DFT results

1. CaTiPd6 (space group P4/mmm): r²SCAN bulk modulus B0 138 GPa
2. Ag7Sn (space group Fm-3m): r2SCAN+rVV10 bulk modulus B0 106 GPa
3. RaCr2O6 (space group Cmcm): r2SCAN+U bulk modulus B0 45 GPa
4. Zr4InC3 (space group P63/mmc): r²SCAN bulk modulus B0 160 GPa
5. Sc3CoC4 (space group Immm): r²SCAN bulk modulus B0 183 GPa
6. TaWCo6 (space group P-6m2): r²SCAN bulk modulus B0 230 GPa
7. YMn6Sn4Ge2 (space group P6/mmm): r²SCAN bulk modulus B0 66 GPa
8. Li2Er2B2SeO10 (space group P2_1/c): r²SCAN bulk modulus B0 97 GPa
9. CaMg4Zn (space group Pmma): GGA-PBEsol bulk modulus B0 37 GPa
10. TlScMo2O8 (space group P-3m1): r²SCAN bulk modulus B0 38 GPa
11. Pb7SeBr12 (space group R-3): r2SCAN+rVV10 bulk modulus B0 13 GPa
12. Mg2ScCr3Se8 (space group R-3m): r²SCAN bulk modulus B0 68 GPa
13. Cs3MnH5 (space group I4/mcm): r²SCAN bulk modulus B0 13 GPa
14. YB2C2 (space group P4/mbm): r²SCAN bulk modulus B0 185 GPa; vs measured: bulk modulus 116 GPa (polycrystal)
15. Fe5Al4Si (space group C2/m): r²SCAN bulk modulus B0 100 GPa
16. CuCd4Se5 (space group I-4): r²SCAN bulk modulus B0 54 GPa
17. cubic ZrO2 (space group Fm-3m): r2SCAN+rVV10 bulk modulus B0 262 GPa; vs measured: ZrO2 (cubic, Fm-3m): bulk modulus 239 GPa (film, nanostructure, nanocrystalline, 5-10 nm grains, stabilizer-free, derived from indentation, nanoindentation)
18. Fe7InN2 (space group Fm-3m): r²SCAN bulk modulus B0 194 GPa
19. Pd4S (space group P-42_1c): r²SCAN bulk modulus B0 157 GPa
20. Pd2InSe3 (space group P-3m1): r2SCAN+rVV10 bulk modulus B0 65 GPa
21. Nb2SiTe4 (space group P-1): r2SCAN+rVV10 bulk modulus B0 41 GPa
22. ScTiSb (space group P4/nmm): r2SCAN+rVV10 bulk modulus B0 98 GPa
23. Ba2Al3Ge (space group Pmm2): r²SCAN bulk modulus B0 43 GPa
24. HfZr2N4 (space group Cmcm): r²SCAN bulk modulus B0 238 GPa